{"formula": "ordered Sc0.75In0.25N", "sg": "P2_1/m", "xc": "DFT (r2SCAN)", "computed band gap Eg [eV]": 1.22}
{"formula": "GeSiN2O", "sg": "P21", "case": "-1.2% biaxial strain in the (001) plane", "xc": "HSE06@PBE", "computed band gap Eg [eV]": 5.46}
{"formula": "thorianite (thorium(IV) oxide)", "case": "(001) in-plane biaxial strain of +1%", "xc": "r²SCANh+SOC", "computed band gap Eg [eV]": 5.75, "measured": "unstrained ThO2 (fluorite (cubic), Fm-3m): band gap 5.4 eV (single crystal, spectroscopic ellipsometry)"}
{"formula": "orthorhombic barium indium oxide", "case": "under uniaxial strain of +2% in the [100] direction, other dimensions fixed", "xc": "HSE06@PBE", "computed band gap Eg [eV]": 2.18, "measured": "Ba2In2O5 (Ima2): optical gap 2.94 eV (at an unstated temperature, by diffuse reflectance spectroscopy, on a polycrystal)"}